Formula & Space group & Case & Method & Remark & Result & measured \\
\hline
Sr3MgNi14 & R3m & - & DFT (PBE) & - & net magnetic moment μ 0.28 μB per atom & - \\
CdMgZn2Se4 & P-42m & under biaxial strain of +1.6% in the (110) plane & DFT (PBE) & - & volume 26.4 A^3/atom & - \\
Y2ZrSiO7 & Cm & - & BLYP+U & doubtful & hole conductivity effective mass (directional harmonic mean) 5.142 m₀ & - \\
PtNi3GeSi3 & Pm & - & DFT (PBEsol) & - & shortest Ni–neighbor distance in the first coordination shell 2.239 Å; longest Ni–neighbour distance in the first coordination sphere 2.819 Å & - \\
cobalt monoaluminide & P213 & under biaxial strain of +4.5% in the (111) plane & EAM (force field) & - & volume 11.5 A^3/atom & - \\
SrGe6N8 & Imm2 & - & GLLB-SC & - & hole conductivity effective mass (directional harmonic mean) 1.503 m₀ & - \\
Ge3Si3N8 & Cc & - & optB86b-vdW & - & calculated energy gap 3.12 eV & - \\
ZnGeO2 & Cmc21 & P = 3 GPa & HSE06@PBE & doubtful: the step to a band edge, which was taken from another method's bands, may not hold here & calculated energy gap 2.55 eV & - \\
silicon dioxide & Ama2 & under biaxial strain of -1% in the (100) plane & GLLB-SC & doubtful & hole conductivity effective mass (directional harmonic mean) 4.974 m₀ & - \\
scandium orthoaluminate & R3c & under uniaxial strain of -1% in the [1-100] direction & DFT (PBEsol) & doubtful & average electron effective mass 2.54 m₀ & - \\
pyrargyrite silver orthothioantimonite & - & - & PET-OMAD-S (machine-learned potential) & - & formation energy from the elements -0.13 eV/atom & formation enthalpy -141 kJ/mol, or -0.2088 eV/atom (powder, 298 K, EMF with solid electrolyte) \\
Re2HgGa & P4/mmm & - & r2SCAN meta-GGA & - & formation energy from the elements 0.71 eV/atom & - \\